Simulation summary

Task: estimate the PBE0@PBE result for wurtzite ZnSe.
Answer: calculated band gap 2.93 eV
When it is measured, the band gap is 2.83 eV (wurtzite).

Task: estimate the LDA result for Li$_{2}$TaNbO$_{6}$ (space group R$\bar{3}$).
Answer: mean electron effective mass 0.61 electron masses

Q: What does LDA give for Mg$_{2}$ZnO$_{3}$ (space group I4/mmm) (uniaxial ε_[100] = +1.6%, ε$_{⊥}$ = 0) (remark: without LO-TO splitting)?
A: The highest zone-center phonon frequency is 569 cm⁻¹.

Q: What does PBE give for a two-dimensional crystal of BiAsSe$_{2}$Te?
A: The lattice constant a is 4.072 Å, the mean distance to the nearest neighbour is 2.821 Å, the height between the outermost atoms is 7.062 Å, the shortest distance from Te to its first shell of neighbours is 2.993 Å and the longest distance from Te to its first shell of neighbours is 3.261 Å.

Q: What does PBE give for a two-dimensional crystal of NiCoSeTe?
A: The net magnetic moment is 0.50 μB per atom.

Task: estimate the WC result for RhCoAs (space group Pnma) (+3.6% uniaxial strain along [010]) (remark: doubtful: it includes the strain energy of another functional's geometry).
Answer: energy relative to the unstrained cell 15.00 meV/atom

Q: What does MACE-MPA-0 (machine-learned potential) give for Ti$_{2}$Ir$_{3}$Pt$_{3}$B$_{2}$ (space group P4mm) (12 GPa)?
A: The volume is 13.9 Å³ per atom.

Q: What does PBE give for Rb$_{4}$Si$_{2}$GeCS$_{2}$ (space group Cm) (uniaxial ε_[100] = +2.4%, ε$_{⊥}$ = 0)?
A: The mean distance to the nearest neighbour is 2.578 Å, the shortest distance from Si to its first shell of neighbours is 1.816 Å and the longest distance from Si to its first shell of neighbours is 1.816 Å.

Q: What does PBE give for CuPt-ordered In$_{0.5}$Ga$_{0.5}$Sb (4 GPa) (remark: without LO-TO splitting)?
A: The highest zone-center phonon frequency is 222 cm⁻¹.

Q: What does PBE give for CuSbTe$_{2}$ (space group R3m) (6 GPa)?
A: The density of states within about 0.2 eV of the Fermi level is 0.536 states/eV per atom and the mean Fermi velocity is 6.896 10⁵ m/s.

Task: estimate the PBEsol result for InCuO (space group Cmme).
Answer: longest distance from In to its first shell of neighbours 2.338 Å

Q: What does PBE give for Zr$_{6}$CoAlSb (space group P$\bar{6}$2m)?
A: The density of states within about 0.4 eV of the Fermi level is 0.918 states/eV per atom.

Q: What does optB88-vdW give for SnWO5 (space group I4mm)?
A: The volume is 19.3 Å³ per atom.

Q: What does PBE give for ScGaZnO4 (space group R3m) (on the lattice of InGaZnO4)?
A: The mean distance to the nearest neighbour is 2.013 Å and the mean distance from the Sc site to its 6 nearest neighbours is 2.183 Å.

Q: What does PBE give for cubic perovskite BaTiO$_{3}$?
A: The volume is 13.0 Å³ per atom.
Measurements on it find a volume of 13.61 Å³/atom (diffraction).

Task: estimate the PBE+D3(BJ) result for beta-tridymite SiO$_{2}$ (ε_[0001] = -0.8%, uniaxial).
Answer: calculated smallest direct gap 5.436 eV
Experiment gives unstrained SiO2 (P42/mnm) an optical gap of 8.75 eV (single crystal, 290 K, optical absorption threshold).

Task: estimate the r²SCAN result for pyrochlore La$_{2}$Ti$_{2}$O$_{7}$ (+2% biaxial strain parallel to (001)).
Answer: volume 13.2 Å³ per atom
As measured, unstrained La2Ti2O7 (P21) has a volume of 12.65 Å³/atom (diffraction).

Task: estimate the LDA result for trigonal Te.
Answer: lowest optical phonon at the zone centre (negative if imaginary) 79.90 cm⁻¹

Task: estimate the PBE result for a two-dimensional crystal of VSe$_{2}$.
Answer: net magnetic moment 0.32 μB per atom

Task: estimate the MACE-MPA-0 (machine-learned potential) result for InGa$_{4}$P$_{4}$Sb (space group R3m).
Answer: shear modulus (Hill average) 32.79 GPa, Young's modulus (Hill average) 84.46 GPa, elastic constant C11 109.3 GPa, elastic constant C12 40.76 GPa, elastic constant C13 42.34 GPa and elastic constant C33 129.2 GPa

Task: estimate the TPSS result for Ta$_{2}$CrN$_{3}$ (space group P$\bar{6}$).
Answer: density of states within about 0.2 eV of the Fermi level 0.308 states/eV per atom, spin polarisation near the Fermi level 67.05 % and largest spin moment on one atom 1.384 μB

Q: What does SevenNet-l3i5 (machine-learned potential) give for LiAg$_{2}$ (space group P2/m) (ε_[010] = +1.5%, uniaxial)?
A: The lowest optical phonon at the zone centre (negative if imaginary) is 50.68 cm⁻¹.

Task: estimate the optB88-vdW result for TiTaC$_{2}$ (space group R$\bar{3}$m) (in the unit cell of HfTaC$_{2}$).
Answer: calculated band gap 0.00 eV

Task: estimate the PET-OMat-S (machine-learned potential) result for Ag2In3 (space group P-3m1).
Answer: elastic constant C44 6.19 GPa